First-principles data

TaPd6Sb (space group P4/mmm)
functional: HSE06
theoretical bandgap energy: 0.0 eV

Ba3NbFe2S9 (space group P-3m1), pressurized to 2 GPa
functional: r²SCAN
volume: 22 A^3/atom

Mg2NiGaO6 (space group R3), (0001)-plane biaxial strain: +0.5%
functional: PBEsol
theoretical bandgap energy: 0.0 eV

CsRb2RhO4 (space group I-4m2), uniaxial strain ∥ [001]: -3%, transverse dimensions constant
functional: r²SCAN
maximum spin magnetic moment on a single atom: 0.929 μB
strain energy per atom: 2.844 meV/atom
uniaxial normal stress (compression negative): -1.285 GPa

YSi2 (yttrium disilicide) (space group P6/mmm)
functional: LDA
N(E) within ~0.2 eV of EF: 0.581 states/eV per atom
mean carrier speed at the Fermi energy: 6.922 10⁵ m/s

C15Bi2O15W3 (space group P-1), pressurized to 0.5 GPa
functional: r²SCAN+rVV10+SOC
remark: doubtful: the cell isn't fully relaxed
volume: 16 A^3/atom
experimental value: C15Bi2O15W3 (P-1) at ambient pressure: volume 17.61 Å³/atom (diffraction)

CuSbAs2 (space group I-42d), -3% biaxial strain in the (001) plane
functional: r²SCAN
out-of-plane strain normal to (001): 3.254 %

ZrTiFe2Ir2Ga2 (space group P-4m2), P-4m2 ordering, 67% unlike pairs
functional: PET-OMat-S (machine-learned potential)
volume: 14 A^3/atom

CdHgZn2S4 (space group I-42m)
functional: PET-MAD-S 1.6 (machine-learned potential)
B0: 66 GPa

GeSi4C5 (space group P3m1)
functional: GFN1-xTB (tight binding)
volume: 11 A^3/atom

D022 niobium trialuminide (space group I4/mmm), (110)-plane biaxial strain: -1%
functional: HISS
theoretical bandgap energy: 0.0 eV
experimental value: unstrained NbAl3 (phase not stated): band gap 0 eV (metallic, no gap)

TiIr2Ge (space group Fm-3m), lattice fixed to that of FeIr2Ge
functional: PBEsol
N(E) within ~0.2 eV of EF: 1.585 states/eV per atom
mean carrier speed at the Fermi energy: 2.076 10⁵ m/s

Ba2PBr (space group R-3m)
functional: HSE06
theoretical direct band gap: 1.998 eV
Voigt–Reuss–Hill shear modulus: 15.82 GPa
polycrystalline Young's modulus (Hill): 39.92 GPa
second-order elastic constant C11: 54.50 GPa
second-order elastic constant C12: 17.15 GPa
second-order elastic constant C13: 17.77 GPa

C12H11Cl3CoN6 (space group P-1), pressurized to 1 GPa
functional: HSE06+D3(BJ)
theoretical bandgap energy: 3.7 eV

Mg6Zr3Sc5 (space group Amm2), Amm2 ordering, 25% unlike pairs
functional: MACE-MPA-0 (machine-learned potential)
E_form: 0.0 eV/atom

Mo2Ir3Zn (space group P4/mmm)
functional: PBEsol
ρ_calc: 16.21 g cm⁻³
average distance from each atom to its closest neighbor: 2.681 Å
lattice parameter a: 2.776 Å
c-axis lattice parameter: 11.09 Å
Mo-site bond length averaged over the 12 nearest neighbours: 2.734 Å